Calculated properties

HSE06@PBE run on RbInTe₂ (I4/mcm), (101) surface, 11.3 Å film finished: electron affinity χ = 3.06 eV
DFT-PBEsol run on BiSbTe₄ (C2/m), (010) surface, 4.6 Å film finished: electron affinity χ = 3.62 eV
DFT (LDA) run on TiSiC₂ (P3m1), (112̄0) surface, 8.1 Å film finished: electron affinity χ = 3.67 eV
PBE0@PBE run on α-GeS, sheet, 3 layers finished: electron affinity χ = 2.91 eV; vs expt.: GeS (Pnma): electron affinity = 4.11 eV (photoemission ionisation energy minus band gap)